First-principles data

With HSE06, we obtain for TlBa6Lu2Ta3O18 (C2/m, No. 12) a computed bandgap energy of 4.29 eV.
With r²SCAN+rVV10, we obtain for GaCr3Te8 (P-3m1, No. 164) a computed bandgap energy of 0.00 eV.
Calculations on CrB-type NbB (Cmcm) with r2SCAN yield a computed bandgap energy of 0.00 eV. Measurements on it find a band gap of 0 eV (a metal, no gap).
With HSE06, we obtain for BaSi2O5 (P21/c, No. 14) a computed bandgap energy of 6.56 eV.
With HSE06, we obtain for Sc2ZrO5 (Cmcm, No. 63) a computed bandgap energy of 6.21 eV.
With DD-r²SCANH with spin-orbit coupling, we obtain for Ca2PbZrO6 (R-3, No. 148) a computed bandgap energy of 4.48 eV.
With HSE06, we obtain for NaAg3Bi3AuCr16O56 (I4) a computed bandgap energy of 2.44 eV.
With HSE06, we obtain for CoGa2 (Fddd, No. 70) a computed bandgap energy of 0.00 eV.
Calculations on Cs2PbTe2 (P-1, No. 2) with HSE06 yield a computed bandgap energy of 1.91 eV.
Calculations on Bi4Nb10TcTeO36 (P1, No. 1) with r2SCAN yield a computed bandgap energy of 1.57 eV.
Calculations on Sc2GaAlO6 (P21/c, No. 14) with HSE06 yield a computed bandgap energy of 6.67 eV.
With DD-r²SCANH with spin-orbit coupling, we obtain for Li2Al2W3TeO16 (P1, No. 1) a computed bandgap energy of 5.32 eV.
With r2SCAN, we obtain for Cs4Tl2PbHg8CdS16 (F222) a computed bandgap energy of 1.17 eV.
Calculations on ZnZr(PO4)2 (I-4m2, No. 119) with HSE06 yield a computed bandgap energy of 6.17 eV.
With r2SCAN, we obtain for SrPd7 (P63/mmc, No. 194) a computed bandgap energy of 0.00 eV.
Calculations on ZnAlSbTe (Cc) with an optimally tuned hybrid with spin-orbit coupling yield a computed bandgap energy of 2.07 eV.
Calculations on BaCa8La2Y2Hf16Cu6Te12Se (P4/mmm, No. 123) with r2SCAN yield a computed bandgap energy of 0.00 eV.
With HSE06, we obtain for Pb2InTe2Br (P21/m, No. 11) a computed bandgap energy of 1.11 eV.
Calculations on Sc2W5B7 (Cmcm, No. 63) with r2SCAN yield a computed bandgap energy of 0.00 eV.
With HSE06, we obtain for MgIn5Nb6O24 (P-1, No. 2) a computed bandgap energy of 2.09 eV.
With HSE06, we obtain for Cs2NaSbBr6 (Fm-3m) a computed bandgap energy of 3.17 eV.
Calculations on MgTe2 (Pbca, No. 61) with G0W0 with spin-orbit coupling yield a computed bandgap energy of 2.01 eV.
With HSE06, we obtain for Zr4Se7S (P3m1, No. 156) a computed bandgap energy of 1.02 eV.
Calculations on Zn3TeSe2 (Cc, No. 9) with HSE06 yield a computed bandgap energy of 2.27 eV.